| crystal | space group | system | method | cell volume per atom [Å^3/atom] | measured |
|---|---|---|---|---|---|
| BaHfN2 | I-42d | - | PET-MAD-S 1.6 (machine-learned potential) | 19.0 | - |
| monoclinic HgMoO4 | C2/c | -1.2% biaxial strain in the (100) plane | vdW-DF3-opt1 | 13.4 | unstrained HgMoO4 (C2/c): volume = 13.58 Å³/atom (diffraction) |
| rhombohedral CuGePSe | R3m | - | PBEsol | 20.1 | - |
| tetragonal ordered Hg0.5Zn0.5Te | P-4m2 | +3% biaxial strain in the (001) plane | PET-OMat-S (machine-learned potential) | 33.8 | - |
| monoclinic ordered In0.2Al0.6Ga0.2P0.2As0.8 | Cm | - | GFN1-xTB (tight binding) | 22.7 | - |
| cubic MgS | F-43m | - | PBEsol | 22.5 | MgS (Fm-3m): volume = 17.61 Å³/atom (diffraction) |
| cubic Si4GeC3 | P-43m | - | PET-MAD-S 1.6 (machine-learned potential) | 12.5 | - |
| Ti6Cu2RuZn3 | Cmmm | - | PBEsol | 14.5 | - |
| Hf6PtAl2 | P-62m | - | OFR2 | 19.7 | - |
| Be2Si2BiSb3 | C2 | - | MACE-MPA-0 (machine-learned potential) | 25.8 | - |
| rhombohedral TaWVC3 | R3 | - | r2SCAN | 10.4 | - |
| hexagonal SrAgBi | P63mc | - | LDA | 27.1 | SrAgBi (P63/mmc): volume = 29.10 Å³/atom (diffraction) |
| trigonal In4NAs3 | P3m1 | - | PBEsol | 24.8 | - |
| hexagonal Ca2PdAgP2 | P-6m2 | - | PBEsol | 19.8 | - |
| monoclinic Hf2ZnN | C2/m | - | LDA | 14.5 | - |
| D019 YMg3 | P63/mmc | - | rVV10 | 24.7 | - |
| rhombohedral In3Al4P4As3 | R3m | - | HSE06 | 23.7 | - |
| monoclinic ordered Mg0.5Zn1.5OS | C2 | - | PBEsol | 15.4 | - |
| Ti2CuAg3 | P-6m2 | - | PBEsol | 15.6 | - |
| orthorhombic Mg3Pt2Cu | Cmmm | - | HSE06 | 15.6 | - |
| orthorhombic ordered ZnS0.25Se0.5Te0.25 | Pmm2 | - | PET-OMAD-S (machine-learned potential) | 22.8 | - |
| rhombohedral CsN3 | R-3m | - | HSE06 | 28.2 | - |
| IrNiPb4 | P4/mmm | - | HISS | 23.2 | - |
| trigonal BaCa2Br6 | P-31m | -1.2% uniaxial strain along [0001] | PBEsol | 35.5 | - |
| tetragonal Ba2IrAuN | P4/mmm | - | PBEsol | 24.1 | - |
| trigonal RbHgScF6 | P312 | +2.4% uniaxial strain along [11-20] | r2SCAN | 19.2 | - |
| Rh8CoNi | P2/m | - | PBEsol | 13.0 | - |
| orthorhombic Ti3Ru | Cmcm | - | mBEEF | 15.4 | - |
| orthorhombic ordered In0.25Ga0.75P0.75As0.25 | Amm2 | +0.5% uniaxial strain along [001] | MACE-MPA-0+D3(BJ) (machine-learned potential) | 22.3 | - |
| monoclinic In5GaAs2P4 | C2 | - | HISS | 25.1 | - |
| Y2ZrN3 | P-3m1 | at 16 GPa | HSE12s | 12.5 | - |
| tetragonal MgLaAuGe2 | I-4m2 | - | r²SCAN-L | 21.3 | - |